Formula, Space group, Case, Functional, Remark, Result, expt.
trigonal ordered Sn₀.₁₂₅Si₀.₈₇₅C, P3m1, "ε_biax = +2.4% in the (0001) plane, all other strains zero", r²SCAN, -, mean nearest-neighbour distance 1.907 Å; smallest first-neighbour distance of carbon 1.851 Å; maximum first-shell C–neighbour separation r_max 2.065 Å, -
hexagonal ordered W₀.₅Mo₀.₅Se₂, P-6m2, "biaxial ε∥ = +2.4%, (0001) plane", WC, -, theoretical min. direct gap 1.088 eV, "unstrained W0.5Mo0.5Se2 (alloy, P63/mmc): smallest direct gap = 1.6 eV (80 K, reflectance)"
trigonal K₂GeF₆, -, uniaxial [0001] strain of -1%, HSE06@PBE, -, theoretical energy band gap 8.47 eV, -
TaNb4N5, P-6m2, -, GGA-PBEsol, without LO-TO splitting, highest optical phonon frequency at Γ 622 cm^-1, -
tetragonal Mg₂GeZnS₄, P4mm, strained +4.5% in shear between [100] and [001], r²SCAN, "doubtful: the cells may differ in a second way, such as a distortion that only some of them made, so their differences needn't come from the stated change", mean nearest-neighbour distance 2.508 Å; smallest first-neighbour distance of germanium 2.489 Å, -
willemite-II Si₃N₄, -, "ε_biax = -1.5% in the (111) plane, all other strains zero", GGA-PBE, -, static εr 9.4, unstrained Si3N4 (amorphous): static permittivity = 7.5 (298 K)
α-FeSi₂, -, -, RPBE, -, theoretical energy band gap 0.00 eV, "FeSi2 (β, Cmce): band gap = 0.85 eV (direct)"
orthorhombic HfGeO₄, Cmmm, "ε_biax = +3% in the (001) plane, all other strains zero", HSE06@PBE, -, theoretical energy band gap 3.28 eV, -
HfNbIr2O8, C2/m, -, GGA-PBEsol, -, average volume per atom 11.3 Å3/atom, -
monoclinic Si₈CGe₇, C2, "biaxial ε∥ = -0.75%, (001) plane", GGA-PBEsol, -, average volume per atom 19.4 Å3/atom, -
BiIr2NbS8, Pmn21, -1% biaxial strain in the (001) plane, r2SCAN+D3(BJ), -, maximum first-shell S–neighbour separation r_max 2.626 Å; lattice strain Δd/d0 of the (001) planes 0.850 %, -
monoclinic ordered Hf₀.₅Zr₀.₅SnO₄, P2, -, GGA-PBEsol, doubtful, hole effective mass (harmonic mean over directions) 2.355 m_e, -
trigonal Ge₂SbGaTe₅, P3m1, "biaxial ε∥ = +1.6%, (0001) plane", LDA, -, average volume per atom 26.7 Å3/atom, -
W3MoS8, P-6m2, -0.5% uniaxial strain along [1-100], PBE+D3(BJ), without LO-TO splitting, highest optical phonon frequency at Γ 468 cm^-1, -
trigonal ordered SnS₀.₅Se₁.₅, P-3m1, -, PBE+D3(BJ), -, average volume per atom 24.8 Å3/atom, -
monoclinic ordered Ta₁.₆Nb₀.₄B, C2/m, lattice parameters set to Ta₈Nb₂C₅ values, r2SCAN+rVV10, -, density of electronic states g(E) within roughly 0.4 eV on either side of the Fermi level 0.535 states/eV per atom, -